ScIn3O6 (R3) by HSE06 => computed direct gap E$_g$^dir 3.85 eV
potassium lead titanium oxide K$_2$Pb$_2$Ti$_2$O$_7$ (P-3) by HSE06 => computed direct gap E$_g$^dir 4.46 eV
Sr2Pb3O8 (C2/m) by HSE06 => computed direct gap E$_g$^dir 2.65 eV, computed E$_g$^SOC 2.45 eV
magnesium cadmium sulfide MgCd$_2$S$_3$ (Cmc2$_1$) by HSE06 => computed direct gap E$_g$^dir 2.93 eV, crystal density 3.90 g/cc, decomposition energy ΔE$_d$ (compound minus competing phases) 5 meV per atom
Zn$_2$SnGeN$_4$ (Pc) by HSE06 => computed direct gap E$_g$^dir 2.23 eV, crystal density 6.34 g/cc, decomposition energy ΔE$_d$ (compound minus competing phases) 17 meV per atom
tantalum oxide Ta$_2$O$_5$ (Pmmn) by HSE06 => computed direct gap E$_g$^dir 4.58 eV, crystal density 7.61 g/cc, decomposition energy ΔE$_d$ (compound minus competing phases) -114 meV per atom; vs measured: Ta2O5 (Amm2): band gap = 4.0 eV (powder, diffuse reflectance); Ta2O5 (phase not stated): density = 8.2 g/cm³ (given as specific gravity)
ε-Zn(OH)$_2$ by HSE06+D3 => computed direct gap E$_g$^dir 4.94 eV, crystal density 3.21 g/cc, decomposition energy ΔE$_d$ (compound minus competing phases) 11 meV per atom; vs measured: density = 3.05 g/cm³ (ε)
Cs$_2$CdGeTe$_4$ (I-42m) by HSE06 => computed direct gap E$_g$^dir 1.87 eV